Calculated properties

When Rb4TlBr5 (I4) is calculated with DFT (LDA), the V/N is 36.8 Å3/atom.
When Ca2RhN2 (I4/mmm) is calculated with r2SCAN-L, the V/N is 15.8 Å3/atom.
We ran DFT (r2SCAN) on RuSrCs₂O₆ (Fm3̄m) and found that its V/N is 16.7 Å3/atom.
When Al5As3Sb2 (Imm2) (+2% biaxial strain in the (001) plane) is calculated with TM, the V/N is 25.4 Å3/atom.
We ran DFT (r2SCAN) on MgSeO (P213) and found that its V/N is 14.9 Å3/atom.
When Cd₂SPo (I4̄2d) is calculated with hybrid DFT (HSE06), the V/N is 31.3 Å3/atom.
In the lab, GeF4 (I-43m) at ambient pressure shows a volume of 16.50 Å³/atom (diffraction). We ran r2SCAN+rVV10+SOC on GeF4 (I-43m) (at 6 GPa) and found that its V/N is 12.0 Å3/atom.
We ran DFT (r2SCAN) on V₂ZrN (P4/nmm) and found that its V/N is 13.0 Å3/atom.
Measurements on NbInO4 (P2/c) find a volume of 11.96 Å³/atom (diffraction). We ran DFT (LDA) on NbInO₄ (P2₁2₁2) and found that its V/N is 11.9 Å3/atom.
We ran DFT (PBEsol) on Al₄Rh₂MoNb (P4̄m2) and found that its V/N is 14.8 Å3/atom.
We ran hybrid DFT (HSE06) on ScCo2In (Cmmm) and found that its V/N is 14.5 Å3/atom.
When Ba2Y2Ag2S2TeSe3 (Cm) is calculated with DFT (PBEsol), the V/N is 25.6 Å3/atom.
We ran DFT (LDA) on HfRaO₃ (Pm3̄m) and found that its V/N is 14.4 Å3/atom.
When trigonal Ti₂C (R3̄m) is calculated with GFN1-xTB (tight binding), the V/N is 12.7 Å3/atom.
We ran DFT (PBEsol) on Zr₂Hf₂CN₃ (P3m1) and found that its V/N is 11.8 Å3/atom.
We ran DFT (PBEsol) on PtNb (Amm2) and found that its V/N is 16.1 Å3/atom.
When YInSc2Te2 (P4mm) (-0.8% biaxial strain in the (001) plane) is calculated with PET-OMat-S (machine-learned potential), the V/N is 26.6 Å3/atom.
We ran DFT (r2SCAN) on CdAt₃ (C2) and found that its V/N is 48.5 Å3/atom.
We ran hybrid DFT (HSE06) on PtCs₂Cl₂Br₂ (Pmm2) ((001) plane strained biaxially by -3%) and found that its V/N is 39.4 Å3/atom.
When unstrained SnPd3 (Pm-3m) is measured, the volume is 15.71 Å³/atom (diffraction). We ran AM05 on L12 SnPd₃ ((001) plane strained biaxially by +3.6%) and found that its V/N is 16.0 Å3/atom.
When HgLiCl₃ (C2/m) is calculated with PET-OMat-S+D3(BJ) (machine-learned potential), the V/N is 24.5 Å3/atom.
When Ni3Mo (Pmmn) is measured, the volume is 11.90 Å³/atom (diffraction). When Ni₃Mo (Pm3̄n) is calculated with EAM (force field), the V/N is 12.5 Å3/atom.
When Al₅P₂AsN₂ (I4̄m2) is calculated with hybrid DFT (HSE06), the V/N is 16.0 Å3/atom.
When perovskite AlTi₃C (ε_[110] = +2.25%, uniaxial) is calculated with SevenNet-l3i5 (machine-learned potential), the V/N is 14.7 Å3/atom.